{"formula": "In4CN3", "sg": "Pm-3m", "case": "neutral N-on-C antisite, 32-atom cell, from the pure elements", "xc": "DFT-PBEsol", "defect formation enthalpy ΔH_f [eV]": -2.71}
{"formula": "MoWNb", "sg": "Fmm2, #42", "xc": "MACE-MPA-0 (machine-learned potential)", "formation energy [eV per atom]": -0.07}
{"formula": "ordered In₀.₅Ga₀.₅S", "sg": "R3m, #160", "case": "freestanding sheet, 1L nanosheet", "xc": "PBE+D3(BJ)", "remark": "doubtful", "VBM depth below vacuum [eV]": 6.55}
{"formula": "orthorhombic PtSi", "sg": "Pnma, #62", "xc": "PW91", "remark": "doubtful: it includes the strain energy of another functional's geometry", "formation energy [eV per atom]": -0.64, "experiment": "formation enthalpy = -120 kJ/mol (298.15 K)"}